DFT results

zinc blende AlSb by TPSS -> cell volume per atom 30 Å³ per atom; vs experiment: volume 28.86 Å³/atom (diffraction)
FeB-type TiSi in Pnma by r2SCAN+rVV10 -> cell volume per atom 15 Å³ per atom
TaW in Cmmm by MACE-MPA-0 (machine-learned potential) -> cell volume per atom 17 Å³ per atom
ordered W0.5Mo0.5O2 in Cm by PET-MAD-S 1.6+D3(BJ) (machine-learned potential) -> cell volume per atom 12 Å³ per atom
AlO4ScZn in R3m by DFT-LDA -> cell volume per atom 11 Å³ per atom
O8Si2TiZr in P1 by PET-OMat-S (machine-learned potential) -> cell volume per atom 19 Å³ per atom
C8TaTi6W in P2/m by DFT (PBEsol) -> cell volume per atom 10 Å³ per atom
CuP2 in P21/c by MACE-MPA-0+D3(BJ) (machine-learned potential) -> cell volume per atom 15 Å³ per atom; vs experiment: volume 16.14 Å³/atom (diffraction)